DFT results

Calculations on cubic perovskite RbMgF3 (space group Pm-3m) with LDA yield a static dielectric constant κ of 5.8.

With PBE+U, we obtain for Li3RuCo2O6 (space group C2/m) a calculated gap between occupied and unoccupied bands at the sampled k-points (may overestimate the band gap, reported as 0 below 0.1 eV) of 0.51 eV.

With PBEsol, we obtain for Pt2Mo-type VNi2 (space group Immm) a unit-cell edge length a of 2.492 angstrom, a unit-cell edge length b of 3.523 angstrom, a cell parameter along the c axis of 7.502 angstrom, a mass per unit volume of 8.490 g cm⁻³, a mean nearest-neighbour distance of 2.487 angstrom and a minimum distance from Ni to its nearest neighbors of 2.485 angstrom. When it is measured, a = 2.559, b = 3.549, c = 7.641 Å (diffraction, on the paper's own axes).

Calculations on La4B2N5 (space group C2/m, No. 12) (-1.6% [100] uniaxial strain) with WC yield a calculated electronic band gap of 0.00 eV.